First-principles data

Crystal	Space group	Case	Theory	Remark	Computed band gap [eV]	experiment
Co5IrSc6	Cmmm	(010) surface, 6.6 Å film	BEEF-vdW	-	0.00	-
ordered InAl0.5Ga0.5O3	Cm	-	LDA	-	1.90	-
AuHfN	-	film, in (010) orientation,, about 10 Å thick (on the ordered crystal's own axes), with Ag for the outermost Au	r2SCAN	-	0.00	-
Cu3Pt	I4/mmm	(100) surface, 3.7 Å film	r2SCAN+SOC	-	0.00	bulk Cu3Pt (disordered fcc (A1), Fm-3m): band gap = 0 eV (metallic, no gap)
W3Ta3Al2	Pmm2	-	r2SCAN+SOC	-	0.00	-
PtS6SnZr	Cm	-	LAK	-	1.58	-
Co2FePt	-	film, in (100) orientation,, about 7 Å thick	v2-sregTM	-	0.00	-
MnCoGe	P-62m	(10-10) surface, 5.3 Å film	r2SCAN	-	0.00	-
AgAuIn4	P4/mmm	(101) surface, 11.3 Å film	HSE06	-	0.00	-
AuGa2IrLa	P4/nmm	(100) surface, 8.6 Å film	LDA	-	0.00	-
CoPt2Ni3	P-3m1	(10-10) surface, 4.6 Å film	HSE12s	-	0.00	-
Li6S2Se	I4/mmm	(101) surface, 4.0 Å film	HSE06	-	4.03	-
Al2NiRu2	P4/m	-	r2SCAN	-	0.00	-
InGaP2	Cm	-	HSE06	-	1.76	InGaP2 (alloy, F-43m): band gap = 1.9 eV (295 K)
CdLaPd	P-62m	(10-10) surface, 6.6 Å film	vdW-DF-cx	-	0.00	-
Ca5Pb3	P6_3/mcm	(10-11) surface, 10.4 Å film	HSE06	-	0.18	-
AlNi3Ta2	P6_3/mmc	(10-10) surface, 12.6 Å film	PBEsol	-	0.00	-
BiFe2O8Sb	Immm	-	HSE06	not the ground state; doubtful	1.58	-
Na2ZrCl6	R-3	sheet, 2 layers	GW (G₀W₀@r2SCAN)	-	7.20	-
La2Ru4AlIn3B2	I4mm	-	r2SCAN	-	0.00	-
LaPt	Fm-3m	(110) surface, 16.8 Å film	HSE06	-	0.00	bulk LaPt (Cmcm): band gap = 0 eV (a metal, no gap)
In2MgRh3	P-3m1	(10-10) surface, 3.9 Å film	r2SCAN+D3(BJ)-ATM	-	0.00	-
Al6Rh5Ru	Immm	-	r2SCAN+D3(BJ)-ATM	-	0.00	-
AgScTe2	R3m	(11-20) surface, 8.4 Å film	HSE06	-	1.83	-
ScCo6Ge6	P6/mmm	-	HISS	-	0.00	-
La3Mn2N5	Immm	(010) surface, 5.6 Å film	HSE12s	not the ground state	0.00	-
Ba2HgSb2	Cmc2_1	-	HSE06	-	0.52	-
AlAs5B2Ga2	Cm	-	HSE06	-	1.08	-
zircon dysprosium orthovanadate	-	-	PBEsol	-	0.00	optical gap = 3.72 eV (roughly, at an unstated temperature, by diffuse reflectance, on a polycrystal)
In3P2As	I-4m2	-	HSE06	-	1.02	-
Al4IrRh	C2/m	(010) surface, 3.6 Å film	PBEsol+DMFT	-	0.00	-
GdScSi	I4/mmm	(100) surface, 4.2 Å film	HSE06	-	0.00	-